DFT results

- AlCuAgTi (space group F4̄3m, No. 216), fixed ScAgCuAl cell: PET-OMat-S (machine-learned potential) bulk modulus K 88 GPa
- Sb8S9 (space group R-3m): optPBE-vdW enthalpy of formation -0.31 eV/atom
- C40 TaSi₂ (space group P6₄22, No. 181): SevenNet-0 (machine-learned potential) atomic volume 14.7 A^3/atom [measured: volume 14.47 Å³/atom (diffraction)]
- Cd₃BeS₂Se₂ (space group R3m, No. 160), fixed BeZn₃S₂Se₂ cell: GW (G₀W₀@r2SCAN) calculated E_gap 2.63 eV
- UKCsBr₆ (space group F4̄3m, No. 216), biaxial ε_∥ = +0.5%, (111) plane: PBEsol magnetization M 0.22 μB/atom
- TaBiBa₂O₆ (space group Pmm2, No. 25), -3% [010] uniaxial strain, lateral dimensions fixed: PBEsol strain-induced change in total energy 6.477 meV per atom, uniaxial stress σ (positive in tension) -3.735 GPa
- AlTaHf (space group P6₃/mmc, No. 194): HSE06 calculated E_gap 0.00 eV
- Sn₂Ni₃Sb (space group P4/mmm, No. 123): PBEsol R(589 nm) 61.07 %, Im(ñ) at 589 nm 3.799, refractive index at 193 nm 0.830, Im(ñ) at 193 nm 2.720
- ZnCsP (space group P6̄m2, No. 187): HSE06 elastic constant C33 60.15 GPa, elastic constant C44 14.27 GPa, isotropic Poisson ratio (VRH) 0.225, polycrystalline P-wave velocity 3.924 km/s, polycrystalline shear wave velocity 2.337 km/s, Θ_D (elastic) 251.7 K
- FeYSrBaO₆ (space group F4̄3m, No. 216): r2SCAN max. atomic spin moment m_s 2.566 μB
- Mn2CoPb (space group F-43m): rSCAN enthalpy of formation 0.21 eV/atom
- Zn₄CdMgO₆ (space group P3, No. 143), under biaxial strain of +3% in the (0001) plane, other dimensions fixed: PBEsol mean biaxial stress (tension positive) 7.927 GPa